Computed values

[r²SCAN] AcCe2LaN4 (P2/m, No. 10): main component V_zz of the EFG tensor at La = -9.10 ×10²¹ V/m², η_Q(La) = 0.45, abs(C_Q) for La = 45.3 MHz, highest NQR transition frequency for La = 9.52 MHz, main component V_zz of the EFG tensor at Ac = -21.0 ×10²¹ V/m², η_Q(Ac) = 0.54
[r²SCAN] F5NaNb (C2/c, No. 15): Nb local moment = 0.46 μB
[r²SCAN] As4Sc3Y (Cmmm, No. 65): ρ × λ (worst axis) = 71.9 ×10⁻¹⁶ Ω m²
[r2SCAN+rVV10] Br2KTl (P4/mmm, No. 123): dE_g/dP = -187 meV/GPa, computed bandgap volume deformation potential α_V = 3.72 eV, computed change in the smallest direct energy gap per unit volumetric strain = 3.72 eV, bulk modulus = 19.9 GPa
[HSE] Ba3InNdS6 (R-3c, No. 167) (remark: 4f levels left out): computed smallest direct band-gap energy E_g,dir = 3.45 eV
[r²SCAN] Ba3Au2In4 (C2/m): average net Bader charge per Ba atom = 1.24 e, average net Bader charge per Au atom = -1.10 e, average net Bader charge per In atom = -0.38 e
[r2SCAN+rVV10 shifted to the HSE06 gap] C6H13N3O9S2 (P-1): absorption threshold for vertical transitions at α = 1 μm⁻¹ = 4.54 eV, computed blueshift of the absorption onset from the bandgap = 0.02 eV, absorption threshold for vertical transitions at α = 10 μm⁻¹ = 5.45 eV, direct absorption coefficient at 589 nm = 0.00 per μm, ideal PCE at 0.5 μm absorber thickness (direct transitions only) = 0.0 %
[r2SCAN+U] CsCuPdF5 (Imma): mean Bader basin volume V_Bader of Cs = 35.4 Å³, mean Bader basin volume V_Bader of Cu = 8.7 Å³, mean Bader basin volume V_Bader of Pd = 18.1 Å³, mean Bader basin volume V_Bader of F = 14.1 Å³
[r²SCAN] δ-hafnium(III) nitride: unscreened plasma energy of the conduction electrons = 9.33 eV, lowest plasmon energy ħω_pl = 3.57 eV, transparency window width above the plasmon energy = 0.13 eV, plasmonic figure of merit −ε′/ε″ at 633 nm = 11, solar absorptivity of the opaque material = 8 %, visible light transmission (VLT) through a 10 nm film = 59 % [experimental value: HfN (Fm-3m): plasma energy = 8.01 eV (film, 295 K, Drude-Lorentz fit to published optical spectra)]
[r2SCAN shifted to the HSE06 gap] beta-lithium beryllium silicate: zero-frequency electronic refractive index = 1.61, high-frequency dielectric constant = 2.58, refractive index at 589 nm = 1.62, Δn (long-wavelength limit) = 0.008, birefringence at 589 nm = 0.009, Abbe number = 86 [experimental value: refractive index = 1.633 (liberite, at 589 nm, middle principal value)]
[r²SCAN] Cu5P (C2/m): unscreened plasma energy of the conduction electrons = 6.35 eV, lowest unscreened intraband plasma energy over electric-field directions = 5.46 eV, lowest plasmon energy ħω_pl = 16.94 eV, plasmonic figure of merit −ε′/ε″ at 633 nm = 0.54, solar absorptivity of the opaque material = 32 %, visible light transmission (VLT) through a 10 nm film = 22 %
[r²SCAN] Al3Au8Cu2 (Cmmm, No. 65): reflectance at 450 nm = 69 %, reflectance at 550 nm = 76 %, reflectance at 633 nm = 83 %, reflectance at 650 nm = 83 %